Calculated properties

1. anatase-type ZrO2 in I41/amd: DFT (LDA) transverse wave speed c_T in a polycrystalline solid 2.622 km s⁻¹, Debye temperature (elastic) 367.7 K [measured: ZrO2 (phase not stated): transverse speed of sound 3660 m/s (ceramic, sample density 5.70 g/cm3)]
2. beta-Ge3N4 in P63/m, biaxially strained by -0.5% in the (0001) plane: DFT-PBE lattice strain Δd/d_0 of the (0001) planes 0.240 %
3. trigonal MgZnO2 in P3m1: PBE0@PBE calculated bandgap energy 4.2 eV [measured: Mg0.5Zn0.5O (alloy): band gap 4.5 eV (film)]
4. tetragonal Ba2SnTiO6 in P4/mmm, biaxially strained by +4.5% in the (001) plane: PET-OMat-S (machine-learned potential) volume 15 Å³/atom
5. HAlO2, 2D form, uniaxial strain of +1.2% in the sheet plane, transverse to the shortest primitive vector: HSEsol (remark: doubtful: the run may have ended in a false, metastable or unconverged electronic or spin state) calculated bandgap energy 5.9 eV
6. gamma-Fe2SiO4: DFT-PBEsol mass density 4.936 g/cc, ⟨d_NN⟩ 1.790 angstrom, unit-cell parameter a 8.185 angstrom, mean bond length between the Fe site and its 6 nearest neighbours 2.113 angstrom [measured: density 4.848 g/cm³ (spinel, from X-ray cell), a = 8.234 Å (γ (spinel), 296 K, X-ray diffraction)]
7. trigonal Ga2PAs in P3m1, same cell size and shape as In2PAs: GFN1-xTB (tight binding) K_0 28 GPa
8. tetragonal Mn2Rh3Au3 in P-4m2: MACE-MPA-0 (machine-learned potential) min. optical phonon freq. at Γ (imag. as negative) 76.27 cm⁻¹
9. trigonal In2AlNSb2 in P3m1: MACE-MPA-0 (machine-learned potential) C44 14.35 GPa
10. rhombohedral In3AlO6 in R3, applied [1-100]–[0001] shear of +3.6%: DFT-PBE average electron effective mass 0.19 mₑ
11. hexagonal ScIr6AsP3 in P-6: MACE-MPA-0 (machine-learned potential) volume 15 Å³/atom
12. vacancy-ordered double perovskite Cs2PtI6: DFT-r2SCAN unit-cell parameter a 11.57 angstrom, mass density 5.245 g/cc, ⟨d_NN⟩ 3.010 angstrom, min. Cs–1NN distance 4.094 angstrom, longest Cs–neighbour distance in the first coordination sphere 4.094 angstrom [measured: a = 11.361 Å (diffraction)]